GGA-PBEsol run on TiWRuNi (space group No. 216) (remark: without LO-TO splitting) finished: highest zone-center phonon = 220 cm⁻¹
HSE06 hybrid DFT run on hexagonal LaCl3 (space group P63/m), -3% biaxial strain in the (0001) plane finished: calculated band gap = 5.91 eV; vs experiment: unstrained LaCl3 (P63/m): band gap = 7.0 eV
PET-OMAD-S (machine-learned potential) run on Pt5AlP (space group No. 123) (remark: without LO-TO splitting) finished: highest zone-center phonon = 358 cm⁻¹
GGA-PBEsol run on wurtzite BP, ε_biax = -3.6% in the (11-20) plane finished: volume = 10.8 Å³ per atom; vs experiment: unstrained BP (F-43m): volume = 11.77 Å³/atom (diffraction)
SevenNet-l3i5 (machine-learned potential) run on Ti2RuCu (space group No. 123) finished: volume = 14.8 Å³ per atom
r2SCAN meta-GGA run on HfSiS4 (space group I41/amd) finished: electron effective mass = 0.37 electron masses
PET-OMAD-S (machine-learned potential) run on YAgSn (space group No. 186) finished: volume = 22.9 Å³ per atom
PBEsol+D3(BJ) run on B1 SrO, ε_biax = -1% in the (111) plane finished: calculated band gap = 3.16 eV; vs experiment: unstrained SrO (Fm-3m): band gap = 6.0 eV
GGA-PBE run on epsilon-Ti2N, ε_biax = +1.2% in the (001) plane finished: volume = 12.7 Å³ per atom; vs experiment: unstrained Ti2N (P42/mnm): volume = 12.37 Å³/atom (diffraction)
r2SCAN meta-GGA run on AlBNP (space group No. 156), under 8 GPa pressure finished: calculated band gap = 1.36 eV
DFT-LDA run on KAg3Br4 (space group No. 221) finished: hole mass (harmonic mean over directions) = 0.617 m_e
SevenNet-0 (machine-learned potential) run on TaCo2Al (space group P4/mmm) finished: lowest optical phonon at the zone centre (negative if imaginary) = 90.34 cm⁻¹
PET-OMat-S (machine-learned potential) run on ordered Ti0.5Hf0.5C (space group No. 123) finished: volume = 11.5 Å³ per atom
DFT-LDA run on B2 TiRu, ε_biax = +3% in the (110) plane finished: density of states within about 0.2 eV of the Fermi level = 0.272 states/eV per atom, mean Fermi velocity = 6.855 10⁵ m/s, Drude plasma energy (mean over directions) = 4.802 eV, resistivity times mean free path, ρλ (mean over directions) = 14.85 10⁻¹⁶ Ω m²
PET-OMat-S (machine-learned potential) run on AlMoC2 (space group No. 187) finished: volume = 11.6 Å³ per atom
GGA-PBE run on Ti3AlC (space group No. 221) (remark: without LO-TO splitting) finished: highest zone-center phonon = 682 cm⁻¹